Computed values

HSE06 with spin-orbit coupling where it matters, over all directions predicts that MgAs2Cl2 (space group R-3m) has a CBM effective mass of 0.35 m₀.
HSE06 with spin-orbit coupling where it matters predicts that ordered In0.5Ga0.5F3 (space group No. 201) (carriers: electrons) has a CBM effective mass of 0.51 m₀.
r2SCAN, without spin-orbit coupling, over all directions gives Be4HfN4 (space group I4/m) a CBM effective mass of 0.57 m₀.
r2SCAN+rVV10, without spin-orbit coupling, over all directions predicts that Mg2GeS4 (space group No. 62) has a CBM effective mass of 0.61 m₀.
HSE06 with spin-orbit coupling where it matters, over all directions gives Sr3Lu4O9 (strontium lutetium oxide) (space group No. 155) a CBM effective mass of 0.47 m₀.
DFT (r2SCAN) gives SiAs2O7 (space group No. 176) a CBM effective mass of 0.56 m₀.
In the lab, In2Se3 (phase not stated) shows an electron mass of 0.24 m_e. HSE06 with spin-orbit coupling where it matters, over all directions predicts that γ-In2Se3 (space group P61) has a CBM effective mass of 0.16 m₀.
r2SCAN+U, without spin-orbit coupling, over all directions predicts that Tl2CoMnO6 (thallium cobalt manganese oxide) (space group No. 146) has a CBM effective mass of 0.34 m₀.
As measured, Bi2S3 (Pnma) has an electron mass of 0.76 m_e (polycrystal, 3.4e+19 carriers per cm³, 295 K). r2SCAN+D4, without spin-orbit coupling gives bismuthinite (Bi2S3) a CBM effective mass of 0.51 m₀.
r2SCAN, over all directions predicts that BaCa2Cd4Zn2P6 (space group No. 12) has a CBM effective mass of 0.25 m₀.
r2SCAN, without spin-orbit coupling, over all directions gives SrLu2H4O2 (space group I4/mmm) a CBM effective mass of 0.87 m₀.
HSE06 with spin-orbit coupling where it matters gives pyrite-type ZnO2 a CBM effective mass of 1.78 m₀.
r2SCAN, without spin-orbit coupling, over all directions gives Sr2MgTeO6 (space group No. 148) a CBM effective mass of 0.46 m₀.
HSE06 with spin-orbit coupling where it matters, over all directions predicts that HgZn4Te5 (space group P21) (carriers: both) has a CBM effective mass of 0.11 m₀.
r2SCAN, without spin-orbit coupling, over all directions gives Hf(CN2)2 (space group No. 224) a CBM effective mass of 0.66 m₀.
r2SCAN, without spin-orbit coupling, over all directions gives CsSbO(OH)4 (space group No. 2) a CBM effective mass of 0.51 m₀.